First-principles data

Crystal  Space group  Case  lab value  Theory  Remark  Result
InSc3Zn2O8  No. 166  -  -  WC  -  electron effective mass m* 0.34 m₀
HfPbO3  No. 160  10 GPa  HfPbO3 (perovskite, Pbam) at ambient pressure: band gap = 3.4 eV (optical measurement)  GGA-PBEsol  -  calculated minimum direct band gap 2.810 eV
InScDy2O  No. 123  -  -  r²SCAN  -  E_form -1.60 eV atom⁻¹
Al2Ga2ScN5  No. 160  -  -  SevenNet-l3i5 (machine-learned potential)  without LO-TO splitting  highest Γ-point phonon frequency 758 cm⁻¹
SnPS3  R-3  -3% uniaxial strain along [11-20]  -  TASK  doubtful: the cells may differ in a second way, such as a distortion that only some of them made, so their differences needn't come from the stated change  calculated minimum direct band gap 2.347 eV
CdNaPTe4  No. 82  -  -  GGA-PBEsol  -  hole conductivity effective mass (directional harmonic mean) 0.956 m₀
InMnVBr6  P312  -  -  HSE06  -  E_form -1.21 eV atom⁻¹
Ta4CuAu2  Cmmm  -  -  HSE06  -  calculated VBM–CBM gap 0.00 eV
Zn2AgCa  No. 160  -  -  r²SCAN  -  electronic density of states near the Fermi level (within about 0.2 eV) 0.443 states/eV per atom; average electron speed at the Fermi level 7.775 10⁵ m/s; unscreened plasma energy averaged over polarisation directions 6.579 eV; Drude plasma frequency for light polarized in the basal plane 7.416 eV; unscreened plasma frequency along c 4.459 eV; (ρλ)_avg over directions 10.79 10⁻¹⁶ Ω m²
CoNbGe  No. 129  -  -  r²SCAN  -  E_form -0.39 eV atom⁻¹
InNb6Mo  No. 200  -  -  r²SCAN  -  resistivity ρ at 300 K 55.9 uOhm cm
Zr2As  No. 139  +2% axial strain in the [001] direction  -  r²SCAN  -  cell volume per atom 19.9 Å³/atom